Calculated properties

[PBE0] Cs2PuCl6 in No. 164, +2.4% (11-20) biaxial strain, out-of-plane dimension fixed: highest spin moment of any atom = 4.240 μ_B
[HSE] YFeO3 in No. 167: highest spin moment of any atom = 4.187 μ_B
[r²SCAN] Mn2CoAl in No. 99 (remark: doubtful: a reported test of magnetic order or of stability may not show what is said of it): highest spin moment of any atom = 3.407 μ_B
[r²SCAN] Sr2CrTaO6 in I4/m (remark: not the ground state): highest spin moment of any atom = 2.504 μ_B
[mBJ] RbOsF6 in R-3m: highest spin moment of any atom = 2.609 μ_B
[HSE] Ca4Pt2FeNiN2 in No. 139 (remark: doubtful): highest spin moment of any atom = 2.757 μ_B
[HSE] Sr2MnSnO6 in I4/m, +2.4% biaxial strain in the (001) plane: highest spin moment of any atom = 2.740 μ_B, strain-induced change in total energy = 13.29 meV/atom, average in-plane normal stress (+ tensile, − compressive) = 7.176 GPa
[GGA-PBEsol] Pt6AuMn in Fm-3m (remark: not the ground state): highest spin moment of any atom = 3.945 μ_B, VRH Poisson's ratio = 0.358, longitudinal wave speed cL in a polycrystal = 4.227 km s⁻¹, polycrystalline transverse sound velocity = 1.986 km s⁻¹, Debye temperature ΘD from the average sound velocity = 269.4 K
[HISS] MoTe3S8 in R-3m: highest spin moment of any atom = 1.868 μ_B
[PBEsol+SOC] NiWO4 in No. 13, ε_biax = -2% in the (001) plane (remark: not the ground state): highest spin moment of any atom = 1.525 μ_B, max. abs. orbital moment on a single atom = 0.158 μ_B [measured: NiWO4 (P2/c): ordered moment 2.25 μB (for Ni, by neutron diffraction, on a single crystal)]
[r2SCAN+rVV10] Rb2MnF4 in No. 139 (remark: not the ground state): highest spin moment of any atom = 4.412 μ_B
[HISS] Pb2Fe2OS2F2 in No. 139, ε_biax = -2% in the (001) plane: highest spin moment of any atom = 3.470 μ_B, strain-induced change in total energy = 8.512 meV/atom, average in-plane normal stress (+ tensile, − compressive) = -4.183 GPa
[r²SCAN] FeGaO3 in No. 194 (remark: not the ground state): highest spin moment of any atom = 4.130 μ_B [measured: FeGaO3 (Pna21): ordered moment 3.9 μB (for Fe, Fe1 site)]
[PBEsol+U] MnTiF6 in No. 225, uniaxial [111] strain of +2%: highest spin moment of any atom = 4.255 μ_B, strain-induced change in total energy = 0.417 meV/atom, uniaxial stress σ (positive in tension) = 0.500 GPa
[LDA+U] alpha-NaFeO2 in R-3m (remark: not the ground state): highest spin moment of any atom = 4.169 μ_B [measured: NaFeO2 (β, Pna21): ordered moment 4.2 μB (for Fe, 290 K)]
[rVV10] ZrVI6 in No. 162, under 4 GPa (remark: not the ground state): highest spin moment of any atom = 2.216 μ_B
[optB88-vdW+U+SOC] VFeF6 in No. 148: highest spin moment of any atom = 4.365 μ_B, max. abs. orbital moment on a single atom = 0.056 μ_B
[GGA-PBEsol] thortveitite-type Co2P2O7: highest spin moment of any atom = 2.567 μ_B
[rVV10] VInSbF6 in No. 143, ε_biax = +1% in the (0001) plane: highest spin moment of any atom = 2.284 μ_B, strain-induced change in total energy = 0.770 meV/atom, average in-plane normal stress (+ tensile, − compressive) = 0.749 GPa
[TASK] CuMn2InTe4 in I-42m: highest spin moment of any atom = 4.439 μ_B
[r²SCAN] LaNiSb in No. 216, lattice parameters set to LuNiSb values: highest spin moment of any atom = 0.000 μ_B
[rVV10] VTe2 in No. 187, +2% (0001) biaxial strain, out-of-plane dimension fixed: highest spin moment of any atom = 1.099 μ_B, strain-induced change in total energy = 7.564 meV/atom, average in-plane normal stress (+ tensile, − compressive) = 1.959 GPa
[MS1] NaRuF6 in No. 148, ε_biax = +0.5% in the (0001) plane: highest spin moment of any atom = 2.170 μ_B, strain-induced change in total energy = -0.185 meV/atom, average in-plane normal stress (+ tensile, − compressive) = 0.045 GPa
[r2SCANh] CaVBr5Cl in No. 1: highest spin moment of any atom = 1.076 μ_B